r2SCAN run on BaSrCaMoO6 (F-43m) finished: calculated band gap = 2.48 eV
QSGW run on IrAsSe (P2_13) finished: calculated band gap = 2.24 eV
r2SCAN run on Ba3Ga2O6 (P2_1/c) finished: calculated band gap = 3.75 eV
HSE06 run on AgZnInSe3 (I-42d) finished: calculated band gap = 1.27 eV
vdW-DF3-opt2 run on tetragonal LaBiOS2 finished: calculated band gap = 0.80 eV; vs experiment: band gap 1.1 eV (layered BiS2-type, ceramic, 300 K, ultraviolet photoemission)
GW (G0W0@r2SCAN) run on Sr2ZnGe2O7 (P-421m), start: r²SCAN finished: calculated band gap = 6.04 eV; vs experiment: band gap 4.31 eV (powder, 295 K, diffuse reflectance)
r2SCAN run on Cu5Au (Cmmm) finished: calculated band gap = 0.00 eV
DD-RSH-CAM with spin-orbit coupling run on ZnBeSi2N4 (Pc) finished: calculated band gap = 6.81 eV
HSE06 run on CoFe8Ga7Te8O48 (P312) finished: calculated band gap = 3.35 eV
HSE06 run on BaNd2CuO5 (P4/mbm) (remark: 4f levels left out) finished: calculated band gap = 3.60 eV
HSE06 run on InAsSe (C2/m) finished: calculated band gap = 0.00 eV
r2SCANh run on Mg27TeSe26 (Fm-3m) finished: calculated band gap = 2.84 eV
r2SCAN run on NaCdGe (P2_1/c) finished: calculated band gap = 0.00 eV
HSE06 run on Sr2AgGe2 (C2/m) finished: calculated band gap = 0.00 eV
HSE06 run on Pb2Cu4CdZnSe8 (P-42m) finished: calculated band gap = 0.00 eV
HSE06 run on beryllium telluride (F-43m) finished: calculated band gap = 2.70 eV; vs experiment: band gap 2.8 eV
HSE06 run on CdAlAsSe (R3m) finished: calculated band gap = 1.96 eV
HSE06 run on CuAlGeS4 (I-4) finished: calculated band gap = 2.94 eV
HSE06 run on kyawthuite (bismuth antimonate) (C2/c) finished: calculated band gap = 4.33 eV
r2SCAN run on BaZn2Al5 (Immm) finished: calculated band gap = 0.00 eV
PBEsol run on Hf11N12 (P-1) finished: calculated band gap = 0.00 eV
HSE06 run on Ir7MoN16 (P1) finished: calculated band gap = 0.19 eV
HSE06 run on ordered CaSe0.5S0.5 (I-42d) finished: calculated band gap = 4.16 eV
an optimally tuned hybrid with spin-orbit coupling run on ZrO2 (Pca21) finished: calculated band gap = 5.95 eV; vs experiment: ZrO2 (phase not stated): band gap 5.8 eV (gate oxide)